tin cadmium oxide SnCdO2 (space group #99), at 4 GPa
functional: HSE06@PBE
calculated smallest direct gap: 1.520 eV

sodium lanthanum zirconium oxide NaLaZr2O6 (space group #25)
functional: GGA-PBE
mean electron mass: 1.00 m_e

cesium copper iodide CsCu2I3 (space group #63)
functional: r2SCAN meta-GGA
mean electron mass: 0.28 m_e

InGaNSb (space group Cm)
functional: r2SCAN+rVV10
density of states within about 0.2 eV of the Fermi level: 0.222 states/eV per atom

Pr3CrCu2 intermetallic (space group #141)
functional: GGA-PBE
energy of formation: 0.14 eV/atom

Sr2Bi2O4BrCl (space group Amm2), -2.25% biaxial strain in the (001) plane
functional: GGA-PBEsol
calculated band gap: 3.21 eV

CuCd intermetallic (space group #221), ε_biax = +1.5% in the (001) plane, all other strains zero
functional: PET-OMat-S (machine-learned potential)
remark: without LO-TO splitting
top optical phonon: 144 cm-1

cesium platinum iodide Cs2PtI6 (space group #225)
functional: GGA-PBE
calculated band gap: 0.66 eV
observed: optical gap = 1.3 eV (powder, UV-vis-NIR with integrating sphere)

niobium nitride NbN (space group #194), in the HfN lattice
functional: r2SCAN meta-GGA
lowest optical phonon at the zone centre (negative if imaginary): 111.5 cm⁻¹

CaLaSn6 intermetallic (space group #123)
functional: SCAN
calculated band gap: 0.00 eV

SnSi2Ge3 (space group #156), +2% strain along the [0001] axis, no transverse cell relaxation
functional: GFN1-xTB (tight binding)
energy relative to the unstrained cell: 3.840 meV/atom
uniaxial stress, positive in tension: 2.443 GPa

Zr2N2O (space group #11), initialized in the P21/m phase
functional: GGA-PBE
volume: 12.9 Å³/atom

cadmium mercury telluride Cd2HgTe3 (space group #21), under biaxial strain of +3% in the (001) plane
functional: PET-OMAD-S (machine-learned potential)
energy relative to the unstrained cell: 6.367 meV/atom
mean in-plane stress, positive in tension: 0.980 GPa

rock-salt InN (space group #225)
functional: WC
volume: 12.6 Å³/atom
observed: InN (P63mc): volume = 15.39 Å³/atom (diffraction)

PbSiGe2 (space group Pmm2), +2.25% shear strain between [100] and [001]
functional: DFT-LDA
density of states within about 0.2 eV of the Fermi level: 0.046 states/eV per atom
energy relative to the unstrained cell: 1.925 meV/atom
shear stress: 1.113 GPa

copper indium oxide CuInO2 (space group #156), uniaxial strain ε = +2% along [0001]
functional: GGA-PBEsol
volume: 13.8 Å³/atom
observed: unstrained CuInO2 (R-3m): volume = 13.60 Å³/atom (diffraction)